Simulation summary

WC gives tetragonal Ta2CrCo in P4/mmm, #123 an electronic density of states near the Fermi level (within about 0.2 eV) of 0.846 states/eV per atom and an average Fermi velocity of 2.963 10⁵ m/s.

PBEsol gives trigonal In2Al6As7P in P3m1, #156 a conduction-band effective mass of 0.09 m₀.

HSEsol gives trigonal Ta2SnS4Se2 in P3m1, #156 a theoretical band gap Eg of 0.00 eV.

r2SCAN gives tetragonal MgPt2Al in P4/mmm, #123 (+1% uniaxial strain along [001], other dimensions held) an electronic density of states near the Fermi level (within about 0.2 eV) of 0.261 states/eV per atom, an average Fermi velocity of 7.992 10⁵ m/s, an E_strain of 1.014 meV/atom and a stress along the uniaxial loading direction (positive for tension) of 2.204 GPa.

PET-OMat-S (machine-learned potential) gives monoclinic ordered Mg0.25Zn0.75Se in Cm, #8 an isotropic shear modulus μ (Hill approximation) of 23.10 GPa, an aggregate Young's modulus Y (VRH) of 60.46 GPa, a Poisson's ratio νH in the Hill approximation of 0.308, a longitudinal acoustic velocity (polycrystalline average) of 4.281 km/s, a vt (polycrystal) of 2.253 km/s and a Debye temperature from elastic constants of 258.4 K.

HSE06 predicts that tetragonal CdB2O4 in I4/m, #87 (-2.4% uniaxial strain along [001]) has a lattice parameter along the a axis of 6.049 Å, a length of lattice vector c of 3.953 Å, a D_calc of 4.547 g/cc, a mean nearest-neighbour distance of 1.576 Å, a shortest bond length from B to its first coordination sphere of 1.467 Å and a longest B bond length in the first coordination shell of 1.467 Å.

In the lab, Kr (Fm-3m) at ambient pressure shows an optical gap of 10.17 eV (n=1 exciton in vacuum-ultraviolet absorption). MGGAC predicts that Kr in Im-3m (at 1 GPa) has a theoretical band gap Eg of 9.30 eV.

PBEsol gives orthorhombic CrPSiO in Pmc21, #26 (spins up-up-down-down) an electronic density of states near the Fermi level (within about 0.4 eV) of 0.375 states/eV per atom and a maximum atom-resolved spin moment of 3.456 μB.

Experiment gives PbTiO3 (tetragonal, P4mm) a refractive index of 2.75 (at 589 nm). TASK gives cubic PbTiO3 in Pm-3m, #221 a photon energy at which the absorption coefficient reaches 10 μm⁻¹ of 3.419 eV, a R at 589 nm of 20.83 %, a refractive index at 589 nm of 2.679, a 589 nm extinction coefficient of 0.000, a refractive index at 193 nm of 2.571 and a 193 nm extinction coefficient of 1.270.

PBEsol gives tetragonal SrMnP in P4/nmm, #129 (at 3 GPa) a magnetization M of 0.51 μB per atom.

r2SCAN+D3(BJ) predicts that rhombohedral SrBi2S4 in R-3m, #166 has a D_calc of 5.684 g/cc, a mean nearest-neighbour distance of 2.826 Å, a lattice parameter along the a axis of 4.089 Å, a length of lattice vector c of 38.37 Å and a mean distance d_avg of the 6 nearest atoms from the Sr site of 2.950 Å.

HSE06 gives rhombohedral Mg2AlBiO6 in R3, #146 (+1.6% biaxial strain in the (0001) plane, other dimensions held) a theoretical band gap Eg of 3.02 eV.

Experiment gives unstrained Ag2SiO3 (P212121) a volume of 13.35 Å³/atom (diffraction). r2SCAN predicts that Ag2SiO3 in P212121 (+1.6% uniaxial strain along [010]) has a V/N of 13.5 Å^3/atom.

PBEsol predicts that Mg5HgSSe5 in R3 has a ΔHf of -1.07 eV/atom.

PET-OMat-S (machine-learned potential) predicts that cubic Mn2FeAs in F-43m, #216 (+1% biaxial strain in the (110) plane) has an E_strain of 2.013 meV/atom and an average of the two in-plane principal stresses (tension taken as positive) of 2.757 GPa.

r2SCAN gives InAlB2P4 in I-42m a theoretical direct band gap of 0.885 eV.

vdW-DF2 predicts that orthorhombic Pt5Cu in Cmmm, #65 has an electronic density of states near the Fermi level (within about 0.2 eV) of 1.012 states/eV per atom.

EAM (force field) gives hexagonal Ti3Ni13 in P-6m2, #187 a V/N of 11.9 Å^3/atom.

In experiments on ZnSe (F-43m), the density is 5.16 g/cm³. r2SCAN gives cubic ZnSe in I-43m, #217 a D_calc of 4.141 g/cc, a mean nearest-neighbour distance of 2.374 Å, a lattice parameter along the a axis of 7.737 Å and a mean distance d_avg of the 4 nearest atoms from the Zn site of 2.470 Å.

PBEsol predicts that Hf4CO in I41md has a V/N of 15.4 Å^3/atom.

r2SCAN predicts that tetragonal MgCu2SiTe4 in I-42m, #121 has a V/N of 27.8 Å^3/atom.

PBEsol gives trigonal Mg3Pb3Se5Te in P3m1, #156 (on the lattice of Mg3Cd3Se5Te) a conduction-band effective mass of 0.46 m₀.

HSE06 gives thoreaulite (Ta2SnO6) (at 10 GPa) a theoretical direct band gap of 2.919 eV and a mh* (harmonic average over directions) of 1.030 m₀.

HSE06 predicts that monoclinic Li2CdPbO4 in P2/m, #10 has a theoretical band gap Eg of 2.02 eV.

GFN1-xTB (tight binding) gives hexagonal Ti4MoCN2 in P-6m2, #187 a lowest Γ-point phonon frequency excluding acoustic modes (imaginary reported as negative) of 78.14 cm-1.

optB88-vdW predicts that TaVSi6C8 in Pm (-1.5% uniaxial strain along [100]) has a theoretical band gap Eg of 0.00 eV.

PBEsol gives orthorhombic TiHf5NiPt in Pmm2, #25 an electronic density of states near the Fermi level (within about 0.2 eV) of 1.163 states/eV per atom.

HSE06+D3 gives monoclinic C26H8F4N4S2 in P21/c, #14 (remark: doubtful) a conduction-band effective mass of 2.11 m₀.

HSE06 gives monoclinic Pd8Sn3 in C2/m, #12 (+1.5% uniaxial strain along [100]) (remark: doubtful: the average over energy may be far from the value at the Fermi level itself, and can even change the other way) an electronic density of states near the Fermi level (within about 0.4 eV) of 0.301 states/eV per atom.

HSEsol predicts that tetragonal CSe2 in P42/mnm, #136 (+2.25% shear strain between [110] and [001]) has a theoretical band gap Eg of 3.21 eV.

HSE06 gives monoclinic Fe2Co3Ge in C2/m, #12 a theoretical band gap Eg of 0.00 eV.

rev-vdW-DF2 gives Al4SeS3 in P1 (on the lattice of Ga4SeS3) a mean nearest-neighbour distance of 2.352 Å and a mean distance d_avg of the 4 nearest atoms from the Al site of 2.419 Å.